Compound	Symmetry	Case	Method	Remark	Result	experimental value
SnSi7C8	Cm	-	MACE-MPA-0+D3(BJ) (machine-learned potential)	without LO-TO splitting	top optical phonon 861 cm⁻¹	-
WS₂	-	ultrathin sheet	hybrid DFT (HSE06)	-	computed band gap 2.5 eV	-
MgCrO4	I41/amd	-	MACE-MPA-0 (machine-learned potential)	-	volume 12 Å³ per atom	MgCrO4 (Cmcm): volume 11.78 Å³/atom (diffraction)
MoCo2Al	Fm-3m	-	EAM (force field)	-	bulk modulus 137 GPa	-
La2Ni5Cu5	Amm2	-	optB88-vdW	-	density of states within about 0.4 eV of the Fermi level 0.548 states/eV per atom	-
alpha-Ti	P63/mmc	-	DFT-PBE	-	density of states within about 0.2 eV of the Fermi level 1.092 states/eV per atom; mean Fermi velocity 2.714 10⁵ m/s; shear modulus (Hill average) 45.71 GPa; Young's modulus (Hill average) 120.7 GPa; elastic constant C11 172.1 GPa; elastic constant C12 85.25 GPa	shear modulus 43.8 GPa (293 K), Young's modulus 110 GPa (approximate), C11 162.4 GPa (single crystal), C12 90 GPa (α (hcp), single crystal, 298 K)
monoclinic TiGeSiO₆	P2, monoclinic	-1% (001) biaxial strain	hybrid DFT (HSE06)	-	computed smallest direct gap 6.180 eV	-
cubic Cu₂SnO₄	Fd3̄m, cubic	-	DFT-PBEsol	-	density of states within about 0.4 eV of the Fermi level 0.589 states/eV per atom; spin polarisation near the Fermi level -68.21 %; largest spin moment on one atom 0.606 μB	-
monoclinic PtNi₃Pb₂Si₂	Pm, monoclinic	-	DFT-PBE	-	density of states within about 0.2 eV of the Fermi level 0.377 states/eV per atom	-
InGa5P5Sb	P3m1	-	MACE-MPA-0 (machine-learned potential)	-	shear modulus (Hill average) 33.28 GPa; Young's modulus (Hill average) 85.62 GPa; elastic constant C11 106.1 GPa; elastic constant C12 44.93 GPa; elastic constant C13 39.66 GPa; elastic constant C33 144.5 GPa	-
hexagonal In₇Bi	P6̄m2, hexagonal	-	PET-MAD-S 1.6 (machine-learned potential)	-	volume 27 Å³ per atom	-
stishovite (SiO₂)	-	-	revPBE	-	energy of formation -2.4 eV per atom	formation enthalpy -874.4 kJ/mol (stishovite, 298 K)